1. Ge2I3Br (R-3m), start: r²SCAN: G0W0 from r2SCAN least direct gap by G0W0 from r2SCAN 2.79 eV, excess of the least direct gap over the band gap by G0W0 from r2SCAN 0.04 eV
2. Na₂HgSe₂ (Ibam, No. 72): G0W0 from r2SCAN least direct gap by G0W0 from r2SCAN 2.06 eV, excess of the least direct gap over the band gap by G0W0 from r2SCAN 0.00 eV
3. α-germanium telluride (R3m, No. 160), start: r²SCAN: G0W0 from r2SCAN least direct gap by G0W0 from r2SCAN 0.98 eV, excess of the least direct gap over the band gap by G0W0 from r2SCAN 0.18 eV
4. K₂MgSe₂ (Ibam, No. 72): G0W0 from r2SCAN least direct gap by G0W0 from r2SCAN 4.71 eV, excess of the least direct gap over the band gap by G0W0 from r2SCAN 0.25 eV
5. Cs₂Te₃ (Cmc2₁, No. 36), start: r²SCAN: G0W0 from r2SCAN least direct gap by G0W0 from r2SCAN 1.50 eV, excess of the least direct gap over the band gap by G0W0 from r2SCAN 0.06 eV
6. beta-selenium dioxide, start: r²SCAN: G0W0 from r2SCAN least direct gap by G0W0 from r2SCAN 6.13 eV, excess of the least direct gap over the band gap by G0W0 from r2SCAN 0.25 eV
7. Na₄CaSb₂ (R3̄m, No. 166), start: r²SCAN: G0W0 from r2SCAN least direct gap by G0W0 from r2SCAN 1.82 eV, excess of the least direct gap over the band gap by G0W0 from r2SCAN 0.03 eV
8. BaPb₂F₆ (Immm, No. 71), start: r²SCAN: G0W0 from r2SCAN least direct gap by G0W0 from r2SCAN 7.57 eV, excess of the least direct gap over the band gap by G0W0 from r2SCAN 0.41 eV
9. CaLa₃ON₃ (R3m, No. 160): G0W0 from r2SCAN least direct gap by G0W0 from r2SCAN 1.86 eV, excess of the least direct gap over the band gap by G0W0 from r2SCAN 0.00 eV
10. silicon mononitride (Cmc2₁, No. 36), start: r²SCAN: G0W0 from r2SCAN least direct gap by G0W0 from r2SCAN 3.96 eV, excess of the least direct gap over the band gap by G0W0 from r2SCAN 0.75 eV
11. zinc rhodium oxide spinel: G0W0 from r2SCAN least direct gap by G0W0 from r2SCAN 2.34 eV, excess of the least direct gap over the band gap by G0W0 from r2SCAN 0.00 eV [observed: band gap = 2.2 eV (spinel, approximate value)]
12. K2TlAsS3 (Cm), start: r²SCAN: G0W0 from r2SCAN least direct gap by G0W0 from r2SCAN 3.76 eV, excess of the least direct gap over the band gap by G0W0 from r2SCAN 0.33 eV
13. CsGe₃NbO₉ (R32, No. 155): G0W0 from r2SCAN least direct gap by G0W0 from r2SCAN 6.54 eV, excess of the least direct gap over the band gap by G0W0 from r2SCAN 0.01 eV
14. InHfTaN₄ (Ima2, No. 46), start: r²SCAN: G0W0 from r2SCAN least direct gap by G0W0 from r2SCAN 1.70 eV, excess of the least direct gap over the band gap by G0W0 from r2SCAN 0.00 eV
15. AgBSe2 (I-42d): G0W0 from r2SCAN least direct gap by G0W0 from r2SCAN 2.83 eV, excess of the least direct gap over the band gap by G0W0 from r2SCAN 0.00 eV
16. potassium chlorite (Cmcm, No. 63): G0W0 from r2SCAN least direct gap by G0W0 from r2SCAN 6.80 eV, excess of the least direct gap over the band gap by G0W0 from r2SCAN 0.77 eV
17. trifluoramine oxide (P6₃mc, No. 186), start: r²SCAN: G0W0 from r2SCAN least direct gap by G0W0 from r2SCAN 11.09 eV, excess of the least direct gap over the band gap by G0W0 from r2SCAN 0.07 eV
18. Sc₂ZrO₅ (Cmcm, No. 63): G0W0 from r2SCAN least direct gap by G0W0 from r2SCAN 7.12 eV, excess of the least direct gap over the band gap by G0W0 from r2SCAN 0.15 eV
19. RbSeO₂F (Cc, No. 9): G0W0 from r2SCAN least direct gap by G0W0 from r2SCAN 5.99 eV, excess of the least direct gap over the band gap by G0W0 from r2SCAN 0.00 eV
20. rynersonite (calcium metatantalate): G0W0 from r2SCAN least direct gap by G0W0 from r2SCAN 5.55 eV, excess of the least direct gap over the band gap by G0W0 from r2SCAN 0.00 eV
21. Sn(NH₃)₂Br₂ (Imm2, No. 44), start: r²SCAN: G0W0 from r2SCAN least direct gap by G0W0 from r2SCAN 3.87 eV, excess of the least direct gap over the band gap by G0W0 from r2SCAN 0.00 eV
22. Ba₂TiSi₂O₈ (P4bm, No. 100): G0W0 from r2SCAN least direct gap by G0W0 from r2SCAN 7.13 eV, excess of the least direct gap over the band gap by G0W0 from r2SCAN 0.07 eV
23. MgCd₃Se₄ (I4̄2m, No. 121), start: r²SCAN: G0W0 from r2SCAN least direct gap by G0W0 from r2SCAN 2.33 eV, excess of the least direct gap over the band gap by G0W0 from r2SCAN 0.00 eV
24. GaAlAs2 (R3m): G0W0 from r2SCAN least direct gap by G0W0 from r2SCAN 2.07 eV, excess of the least direct gap over the band gap by G0W0 from r2SCAN 0.00 eV
25. hexagonal cadmium telluride: G0W0 from r2SCAN least direct gap by G0W0 from r2SCAN 1.78 eV, excess of the least direct gap over the band gap by G0W0 from r2SCAN 0.00 eV [observed: CdTe (P63mc): band gap = 1.47 eV (film, UV-Vis absorption)]
26. KNbO2(OH)2 (Ama2): G0W0 from r2SCAN least direct gap by G0W0 from r2SCAN 4.78 eV, excess of the least direct gap over the band gap by G0W0 from r2SCAN 0.08 eV
27. RbBa(CO₃)F (Imm2, No. 44): G0W0 from r2SCAN least direct gap by G0W0 from r2SCAN 7.37 eV, excess of the least direct gap over the band gap by G0W0 from r2SCAN 0.00 eV
28. rubidium germanium bromide (R3m, No. 160), start: r²SCAN: G0W0 from r2SCAN least direct gap by G0W0 from r2SCAN 1.86 eV, excess of the least direct gap over the band gap by G0W0 from r2SCAN 0.00 eV
29. beta-Ga2Se3 (Cc): G0W0 from r2SCAN least direct gap by G0W0 from r2SCAN 2.45 eV, excess of the least direct gap over the band gap by G0W0 from r2SCAN 0.00 eV [observed: band gap = 1.98 eV (β, 300 K, electrical)]
30. calcium thiocyanate (C2/m, No. 12), start: r²SCAN: G0W0 from r2SCAN least direct gap by G0W0 from r2SCAN 5.51 eV, excess of the least direct gap over the band gap by G0W0 from r2SCAN 0.25 eV
31. KNa(IO3)2 (Pc), start: r²SCAN: G0W0 from r2SCAN least direct gap by G0W0 from r2SCAN 5.39 eV, excess of the least direct gap over the band gap by G0W0 from r2SCAN 0.00 eV
32. CdSb2Br2 (P-3m1), start: r²SCAN: G0W0 from r2SCAN least direct gap by G0W0 from r2SCAN 1.62 eV, excess of the least direct gap over the band gap by G0W0 from r2SCAN 0.00 eV